DFT results

* tetragonal Gd2CuO4 (I4/mmm, No. 139): RPBE spin contribution to the Gd magnetic moment 6.80 μ_B, spin contribution to the Cu magnetic moment 0.07 μ_B
* orthorhombic GdSi (Pnma, No. 62): PBE spin contribution to the Gd magnetic moment 7.05 μ_B
* Gd3Ga5O12 (Ia-3d): HSEsol spin contribution to the Gd magnetic moment 6.89 μ_B
* hexagonal GdAgGe (P-62m, No. 189): r2SCAN+D4 spin contribution to the Gd magnetic moment 7.09 μ_B
* orthorhombic GdPt (Pnma, No. 62): PBE spin contribution to the Gd magnetic moment 6.95 μ_B
* orthorhombic GdNi (Cmcm, No. 63): PBE spin contribution to the Gd magnetic moment 6.98 μ_B, spin contribution to the Ni magnetic moment 0.04 μ_B [observed: ordered moment = 0.12 μB (for Ni, roughly, spin and orbital parts together, opposite to the Gd moments, at 25 K, by x-ray magnetic circular dichroism, on a polycrystal)]
* GdScS3 (Pnma): PBE0 spin contribution to the Gd magnetic moment 6.99 μ_B
* cubic GdIr2 (Fd-3m, No. 227): r2SCAN+rVV10 spin contribution to the Gd magnetic moment 7.11 μ_B
* orthorhombic CsGdCdSe3 (Cmcm, No. 63): revPBE+D3 spin contribution to the Gd magnetic moment 6.89 μ_B
* Ba2GdNbO6 (I4/m): r2SCAN spin contribution to the Gd magnetic moment 6.84 μ_B
* tetragonal GdRh2Si2 (I4/mmm, No. 139): HSE06+D3 spin contribution to the Gd magnetic moment 7.14 μ_B
* tetragonal GdAg2 (I4/mmm, No. 139): r2SCAN spin contribution to the Gd magnetic moment 7.14 μ_B
* cubic Laves phase GdRh2: revPBE+D3 spin contribution to the Gd magnetic moment 6.98 μ_B
* tetragonal GdC2 (I4/mmm, No. 139): r2SCAN spin contribution to the Gd magnetic moment 6.90 μ_B
* cubic Gd2O3: vdW-DF3-opt2 spin contribution to the Gd magnetic moment 6.79 μ_B
* B2 GdRh: LDA spin contribution to the Gd magnetic moment 6.92 μ_B, spin contribution to the Rh magnetic moment 0.00 μ_B
* hcp Gd (P63/mmc): r2SCAN+rVV10 spin contribution to the Gd magnetic moment 7.58 μ_B [observed: ordered moment = 6.44 μB (single crystal, for Gd, local 4f moment by spin density integration, below saturation at unstated measurement temperature, excludes conduction electron polarization, polarized neutron diffraction)]
* cubic GdB6 (Pm-3m, No. 221): r2SCAN spin contribution to the Gd magnetic moment 6.97 μ_B [observed: ordered moment = 6.9 μB (for Gd, neutron diffraction)]
* tetragonal LiGdF4 (I4_1/a, No. 88): vdW-DF-cx spin contribution to the Gd magnetic moment 6.83 μ_B
* monoclinic K3GdF6 (P2_1/c, No. 14): AM05 spin contribution to the Gd magnetic moment 6.77 μ_B
* zircon-type GdVO4: rVV10 spin contribution to the Gd magnetic moment 6.82 μ_B
* cubic Laves phase GdFe2: RPBE spin contribution to the Gd magnetic moment 7.39 μ_B, spin contribution to the Fe magnetic moment 2.33 μ_B
* GdAs (Fm-3m): HSE06 spin contribution to the Gd magnetic moment 7.05 μ_B
* rock salt GdN: B3LYP spin contribution to the Gd magnetic moment 6.93 μ_B [observed: GdN (Fm-3m): ordered moment = 7 μB (film, 79.4 nm, for Gd, SQUID saturation magnetisation)]